Hf<sub>2</sub>Au, thin film exposing the (001) face, t ≈ 12 Å, outermost Hf atoms replaced with Zr by r2SCAN -> electronic DOS in a window of about ±0.2 eV centered on the Fermi energy 1.084 states/eV per atom
PbSnSSe in R3m, rhombohedral by LDA (remark: doubtful: the gap is so narrow that the bands may be crossed or inverted) -> computed energy band gap 0.13 eV
gaspéite (nickel(II) carbonate) by PBEsol -> computed widest DOS gap near the Fermi level E<sub>F</sub> 1.449 eV, computed E<sub>LUMO</sub> − E<sub>HOMO</sub> 1.449 eV
ordered Sn<sub>0.5</sub>Ge<sub>0.5</sub>Se<sub>0.5</sub>Te<sub>0.5</sub> in Pm, monoclinic by rev-vdW-DF2 -> a 4.600 Å, unit-cell parameter b 4.171 Å, c-axis length 11.61 Å, density 5.933 g/cm3, average nearest-neighbor distance 2.734 Å, interaxial angle β in the conventional cell 90.57 degrees
RhCuAl<sub>2</sub> in P4/mmm, tetragonal, neutral Al monovacancy (V<sub>Al</sub>), 32-atom supercell, referenced to the pure elements by rSCAN (remark: doubtful: it includes the strain energy of another functional's geometry) -> defect formation enthalpy ΔH<sub>f</sub> 1.93 eV
HfSeTe in P3m1, trigonal, free-standing 2D crystal, number of layers: 2 by PBE -> electronic DOS in a window of about ±0.2 eV centered on the Fermi energy 0.198 states/eV per atom
ordered WS<sub>1.75</sub>Se<sub>0.25</sub> in P3m1, trigonal, Bi substitutional on S (Bi<sub>S</sub>) (site 7 of 7), substituted fraction x = 1/21 by vdW-DF-cx -> computed widest DOS gap near the Fermi level E<sub>F</sub> 0.649 eV, computed E<sub>LUMO</sub> − E<sub>HOMO</sub> 0.000 eV
LaIrGe<sub>3</sub> in I4mm, tetragonal, (1 0 0) surface plane, film 4.5 angstroms in thickness by revPBE -> electronic DOS in a window of about ±0.2 eV centered on the Fermi energy 0.668 states/eV per atom
CuInSeS in Cc, monoclinic by HSEsol -> computed energy band gap 0.94 eV [observed: CuInSeS (I-42d): band gap 1.25 eV (powder, diffuse reflectance)]
ordered InTe<sub>0.25</sub>S<sub>0.75</sub>, free-standing 2D crystal by LDA (remark: doubtful) -> E<sub>vac</sub> − E<sub>CBM</sub> 3.92 eV
Sr<sub>4</sub>H<sub>4</sub>BrCl<sub>3</sub> in I4mm, tetragonal by HSE06@PBE -> computed energy band gap 5.19 eV
WMoGe2Si2 in Cmmm, neutral Ge vacancy, 36-atom cell by r2SCAN -> mean outward NN displacement Δr around the defect -0.056 Å, largest host-atom relaxation distance 0.250 Å